Computed values

Q: What does PET-OMat-S (machine-learned potential) give for orthorhombic AuAg2Sb3 in Amm2, orthorhombic?
A: The atomic volume is 23.6 Å3/atom.

Measurements on La2O3 (Ia-3) find a volume of 18.62 Å³/atom (diffraction).
Q: What does r²SCAN give for orthorhombic La2O3 in Pbcn, orthorhombic?
A: The atomic volume is 17.2 Å3/atom.

Task: estimate the optB88-vdW result for cubic CuCd in Pm-3m, cubic (+1% (001) biaxial strain).
Answer: atomic volume 16.4 Å3/atom

Q: What does GGA-PBEsol give for rhombohedral Li8VO6 in R-3, rhombohedral (+0.75% (0001) biaxial strain)?
A: The atomic volume is 8.1 Å3/atom.